Compound, Space group, Case, Theory, Remark, Average volume per atom [A^3/atom], experiment
SmInTeSe, "R3m, No. 160", -, DFT-PBEsol, -, 30.0, -
Hf2Zr2C3O, R-3m, at 15 GPa, hybrid DFT (HSE06), -, 11.8, -
NbMo₃Se₇Te, "P3m1, No. 156", ε_biax = -2% in the (0001) plane, GFN1-xTB (tight binding), -, 18.6, -
LaCuO₃, "R-3c, No. 167", ε_biax = -0.5% in the (0001) plane, DFT (r2SCAN), -, 11.4, unstrained LaCuO3 (R-3c): volume = 11.54 Å³/atom (diffraction)
NpCu₄Al₈, "I4/mmm, No. 139", ε_biax = +4.5% in the (001) plane, PET-OMat-S (machine-learned potential), -, 16.2, -
Mo₂Co₅Rh, "Amm2, No. 38", ε_biax = +3% in the (010) plane, PET-OMat-S (machine-learned potential), -, 12.5, -
ordered Mg₀.₂₅Hg₀.₂₅Zn₀.₅Te, "R3m, No. 160", -, hybrid DFT (HSE06), -, 31.7, -
Pb2SSe, Pmn21, -, PET-OMat-S (machine-learned potential), -, 28.7, -
EuPtAl₂, "R-3m, No. 166", -, DFT-PBEsol, -, 20.8, -
Y3ScO6, R3, -1.6% uniaxial strain along [0001], DFT (r2SCAN), -, 13.6, -
Pu2Fe, P-62m, -, DFT-PBEsol, doubtful, 19.2, -
PdCo3GeSi3, R3, -, r²SCAN-L, -, 12.0, -
NbNi₂, "P6₃/mmc, No. 194", ε_biax = -2% in the (0001) plane, DFT (r2SCAN), -, 12.4, -
Ag2Se, Cmcm, -, MS-PBEl, -, 24.1, Ag2Se (P212121): volume = 19.80 Å³/atom (diffraction)
BaCa₂AlO₄F, "I4/mcm, No. 140", -, DFT (r2SCAN), -, 13.4, -
Sn2PbCdTe4, Cmmm, -, DFT (r2SCAN), -, 31.8, -